DFT results

Calculations on AlTaO4 in Cmc2_1 with r2SCAN meta-GGA yield a calculated direct gap Eg,dir of 3.846 eV. Calculations on KCa4AsO3 in P-6m2 (-2% biaxial strain parallel to (10-10)) with HSE06@PBE yield a calculated direct gap Eg,dir of 2.283 eV. With AM05, we obtain for ordered InP0.75As0.25 in Cm (-0.5% biaxial strain parallel to (010)) a calculated direct gap Eg,dir of 0.344 eV. Calculations on tausonite (SrTiO3) with DFT (PBE) yield a calculated direct gap Eg,dir of 2.175 eV. As measured, SrTiO3 (Pm-3m) has a smallest direct gap of 3.85 eV (spectroscopic ellipsometry at room temperature).